Calculated properties

Task: estimate the PBE+U result for CrAuF₄ in P2₁/m, No. 11.
Answer: atomic volume 15.8 Å^3/atom

Task: estimate the r²SCAN result for TaNbMoP3 in Amm2.
Answer: atomic volume 15.4 Å^3/atom

Task: estimate the PET-OMAD-S (machine-learned potential) result for SiC in Amm2, No. 38 ((001) biaxial strain, ε = +3%).
Answer: atomic volume 11.3 Å^3/atom
In the lab, unstrained SiC (R3m) shows a volume of 10.36 Å³/atom (diffraction).

Q: What does PBE+D3(BJ) give for Al₈N₅P₃ in P3m1, No. 156?
A: The atomic volume is 15.9 Å^3/atom.

Task: estimate the PBE+D3(BJ) result for zinc-blende ZnTe ((001) biaxial strain, ε = +0.8%).
Answer: atomic volume 28.8 Å^3/atom
Experimentally, unstrained ZnTe (F-43m) has a volume of 28.22 Å³/atom (diffraction).

Task: estimate the PBE result for Cd4SSe3 in Pmmm.
Answer: atomic volume 23.0 Å^3/atom

Q: What does Tersoff (force field) give for Ge in Ia3̄, No. 206 ((110) biaxial strain, ε = -1.5%)?
A: The atomic volume is 20.6 Å^3/atom.
In the lab, unstrained Ge (Fd-3m) shows a volume of 22.64 Å³/atom (298 K, diffraction).

Q: What does PET-OMAD-S (machine-learned potential) give for SnHf₂SiO₈ in I4̄m2, No. 119 ((110) biaxial strain, ε = -1.5%)?
A: The atomic volume is 11.7 Å^3/atom.

Task: estimate the PET-OMat-S (machine-learned potential) result for Mo₃W in C2/m, No. 12 ((010) biaxial strain, ε = -1%).
Answer: atomic volume 15.7 Å^3/atom

Task: estimate the LDA result for Ti₂CN in R3̄m, No. 166.
Answer: atomic volume 9.4 Å^3/atom

Q: What does EAM (force field) give for W₆Ta in I4/mmm, No. 139 ((001) biaxial strain, ε = -1.5%)?
A: The atomic volume is 15.8 Å^3/atom.

Q: What does LDA give for 1T'-MoTe₂ ((001) biaxial strain, ε = -0.8%)?
A: The atomic volume is 24.8 Å^3/atom.
Experimentally, unstrained MoTe2 (P63/mmc) has a volume of 24.96 Å³/atom (diffraction).